Calculated properties

| crystal | symmetry | system | method | result | experimental value |
|---|---|---|---|---|---|
| Ag2Cu3NiSn2 | Pm | - | PET-OMat-S (machine-learned potential) | shear modulus (Hill average) 25.67 GPa; Young's modulus (Hill average) 70.81 GPa | - |
| ordered W0.5Mo0.5SeTe | P-6m2 | - | HSE06 | computed band gap 0.86 eV | - |
| ordered Sc0.5Al0.5N | P4/mmm | - | PET-OMat-S (machine-learned potential) | shear modulus (Hill average) 164.3 GPa; Young's modulus (Hill average) 390.7 GPa; elastic constant C11 454.1 GPa; elastic constant C12 55.23 GPa; elastic constant C13 124.0 GPa; elastic constant C33 368.7 GPa | - |
| cubic perovskite silver niobate | - | - | PBE0 | computed smallest direct gap 3.742 eV | AgNbO3 (Pbcm): band gap 2.8 eV (polycrystal, UV-vis absorption) |
| ordered PbS0.5Te0.5 | Pmm2 | under biaxial strain of +1.5% in the (100) plane | GLLB-SC | hole mass (harmonic mean over directions) 0.162 m_e | - |
| MoVS4 | - | sheet, -0.8% uniaxial strain in its plane, at right angles to a shortest lattice vector | PBEsol | lattice constant a 3.143 Å; lattice constant b 5.402 Å; mean distance to the nearest neighbour 2.341 Å; height between the outermost atoms 3.067 Å; shortest distance from Mo to its first shell of neighbours 2.373 Å; longest distance from Mo to its first shell of neighbours 2.384 Å | - |
| Er2Fe12P7 | P-6 | - | PBE | energy of formation -0.74 eV/atom | - |
| Y3ScRh4 | Im-3m | - | PET-OMat-S (machine-learned potential) | energy of formation -0.85 eV/atom | - |